r²SCAN gives CoAs (P63/mmc) a largest atomic moment of 0.51 μB, a magnetisation of 0.00 T, a size of the spin polarisation at Fermi level of 0.0 % and a lead of parallel spins over the best other order of -5 meV per magnetic atom.
r²SCAN predicts that Sr2FeSb4 (C2) has a largest atomic moment of 2.89 μB, a magnetisation of 0.00 T, a size of the spin polarisation at Fermi level of 0.0 % and a lead of parallel spins over the best other order of -271 meV per magnetic atom.
r²SCAN predicts that Fe₅B₂ (C2/c) has a largest atomic moment of 2.55 μB, a magnetisation of 1.98 T, a size of the spin polarisation at Fermi level of 29 % and a lead of parallel spins over the best other order of 157 meV per magnetic atom.
r2SCAN+U gives CrAsO₃ (Pnma) a largest atomic moment of 2.50 μB, a magnetisation of 0.00 T and a lead of parallel spins over the best other order of -2 meV per magnetic atom.
r2SCAN+rVV10 predicts that NiBrCl₂ (P1̄) (remark: the magnetic order is undecided) has a largest atomic moment of 1.59 μB, a magnetisation of 0.24 T and a lead of parallel spins over the best other order of 0.0 meV per magnetic atom.
PBE+U predicts that LiMn₂Cr₃O₈ (R3m) (remark: the magnetic order is undecided) has a largest atomic moment of 4.01 μB, a magnetisation of 1.31 T and a lead of parallel spins over the best other order of 0.0 meV per magnetic atom.
PBEsol predicts that Ti₂Zn (P6₃/mmc) (remark: the magnetic order is undecided) has a largest atomic moment of 0.29 μB, a magnetisation of 0.00 T, a size of the spin polarisation at Fermi level of 0.0 % and a lead of parallel spins over the best other order of -1 meV per magnetic atom.
In experiments on BaFeO2.5 (monoclinic vacancy-ordered perovskite, P21/c), the ordered moment is 4.2 μB (for Fe, 300 K, neutron powder diffraction). r²SCAN predicts that Ba2Fe2O5 (Imma) has a largest atomic moment of 3.82 μB, a magnetisation of 0.00 T and a lead of parallel spins over the best other order of -356 meV per magnetic atom.
r²SCAN predicts that VMnSb (P4/nmm) has a largest atomic moment of 3.92 μB, a magnetisation of 0.00 T, a size of the spin polarisation at Fermi level of 0.0 % and a lead of parallel spins over the best other order of -128 meV per magnetic atom.
PBE predicts that Ag3V3O8 (P-3) has a largest atomic moment of 1.09 μB, a magnetisation of 0.10 T, a size of the spin polarisation at Fermi level of 83 % and a lead of parallel spins over the best other order of 5 meV per magnetic atom.
PBE gives Na₂CrCl₄ (P2₁/c) a largest atomic moment of 3.36 μB, a magnetisation of 0.00 T and a lead of parallel spins over the best other order of -8 meV per magnetic atom.
r²SCAN gives CrBeB (Pnma) a largest atomic moment of 0.91 μB, a magnetisation of 0.00 T, a size of the spin polarisation at Fermi level of 0.0 % and a lead of parallel spins over the best other order of -4 meV per magnetic atom.
r²SCAN gives Ca₂Co₄GaP₃ (P4mm) a largest atomic moment of 0.70 μB, a magnetisation of 0.11 T, a size of the spin polarisation at Fermi level of 17 % and a lead of parallel spins over the best other order of 0.7 meV per magnetic atom.
r²SCAN gives CeCo₂Ni₂Si (Cccm) (remark: the magnetic order is undecided) a largest atomic moment of 1.32 μB, a magnetisation of 0.00 T, a size of the spin polarisation at Fermi level of 0.0 % and a lead of parallel spins over the best other order of -4 meV per magnetic atom.
r2SCAN+U predicts that Li₂Mn₂O₅ (P1̄) (remark: the magnetic order is undecided) has a largest atomic moment of 2.70 μB, a magnetisation of 0.85 T and a lead of parallel spins over the best other order of 0.0 meV per magnetic atom.
r²SCAN predicts that Sr8Fe2Sb2O7 (R-3m) (remark: the magnetic order is undecided) has a largest atomic moment of 2.68 μB, a magnetisation of 0.17 T, a size of the spin polarisation at Fermi level of 15 % and a lead of parallel spins over the best other order of 0.0 meV per magnetic atom.